Calculated properties

Within B1WC, CuCNSe (space group P63mc, No. 186) is found to have a computed electronic band gap of 3.03 eV. MnFePtNi3 (space group Pmmm) (1 + 1 superlattice) was studied in OFR2, where its computed electronic band gap equals 0.00 eV. Ta5V5Ru2 (space group Pmmm, No. 47) ((1+1) SL) was studied in DFT-r2SCAN, where its computed electronic band gap equals 0.00 eV. Within LAK, CdTi2C (space group R-3m) is found to have a computed electronic band gap of 0.00 eV. Within DFT-PBEsol, NbCu2Al (space group P4/mmm, No. 123) is found to have a computed electronic band gap of 0.00 eV. Within PBEsol+DMFT, Mn2CoAl (space group F-43m, No. 216) is found to have a computed electronic band gap of 0.00 eV. Within SG4, Ni2In3 (space group P-3m1, No. 164) is found to have a computed electronic band gap of 0.00 eV. Within DFT-HSE06, Sr2CuO3 (space group Immm, No. 71) is found to have a computed electronic band gap of 0.00 eV. Experimentally, it has an optical gap of 1.5 eV (roughly, the absorption edge, at an unstated temperature). SrRhNiBiSb (space group P4/nmm) (1 + 1 superlattice) was studied in PBEsol+DMFT, where its computed electronic band gap equals 0.00 eV. Within DFT-HSE06, SrMgBi (space group I4/mmm, No. 139) is found to have a computed electronic band gap of 0.00 eV. Within DFT-HSE06, EuAgAs (space group P63/mmc) is found to have a computed electronic band gap of 0.00 eV. CsKRbAu3As2 (space group R3m, No. 160) ((1+1) SL) was studied in OFR2, where its computed electronic band gap equals 1.33 eV. TaNbS (space group P4mm, No. 99) ((1+1) SL) was studied in r2SCAN+D3(BJ), where its computed electronic band gap equals 0.00 eV. PdPtAuZn (space group P4/mmm, No. 123) ((2+2) SL) was studied in v2-sregTM, where its computed electronic band gap equals 0.00 eV. Within HSE12s, Ir2Co3Ni3 (space group Pmm2, No. 25) ((1+1) SL) is found to have a computed electronic band gap of 0.00 eV. Within DFT-HSE06, Zn2SnPbPBi2Sb (space group P1) (1 + 1 superlattice) is found to have a computed electronic band gap of 0.00 eV. Within HSEsol, Ti4Ag (space group I4/mmm, No. 139) is found to have a computed electronic band gap of 0.00 eV. CsSbTe2 (space group R3m, No. 160) was studied in DD-RSH-CAM, where its computed electronic band gap equals 1.08 eV. Within TASK, a 2D form of VSe2H (bilayer, parallel stacking, Se over Se) is found to have a computed electronic band gap of 1.66 eV. ZnCdTi2O6 (space group R3, No. 146) ((1+1) SL) was studied in HSEsol, where its computed electronic band gap equals 4.41 eV. VSnO4 (space group P-421m, No. 113) ((2+2) SL) was studied in DFT-HSE06, where its computed electronic band gap equals 2.84 eV. Sr6Sn2O (space group P-3m1) was studied in optB86b-vdW, where its computed electronic band gap equals 0.00 eV. ScCo2AlGa (space group Cmmm, No. 65) ((1+1) SL) was studied in DFT-HSE06, where its computed electronic band gap equals 0.00 eV. Ba2Au2GaSn (space group P21/c, No. 14) ((2+2) SL) was studied in vdW-DF-cx, where its computed electronic band gap equals 0.00 eV. Within vdW-DF-cx, PuGa2 (space group P6/mmm) is found to have a computed electronic band gap of 0.00 eV. Within DFT (LDA), K4Sn4As2SbP (space group Cm, No. 8) is found to have a computed electronic band gap of 0.34 eV. SrEuCa2Mg2P2As2 (space group Cm, No. 8) ((1+1) SL) was studied in DFT-PBEsol, where its computed electronic band gap equals 0.00 eV. Sc3BiSbTe (space group P2/c, No. 13) ((2+2) SL) was studied in DFT-HSE06, where its computed electronic band gap equals 0.00 eV. Ga6N3P2As (space group Pm, No. 6) was studied in DFT-PBEsol, where its computed electronic band gap equals 0.00 eV. RhSbS (space group P213, No. 198) was studied in DFT-HSE06, where its computed electronic band gap equals 1.55 eV. Al2Ga2N2PAs (space group Cm, No. 8) ((2+2) SL) was studied in DFT-HSE06, where its computed electronic band gap equals 0.00 eV. Within HSE06+D3, a sheet of Mg2Ga2S5 (two layers, turned 180°, S over S) is found to have a computed electronic band gap of 2.49 eV.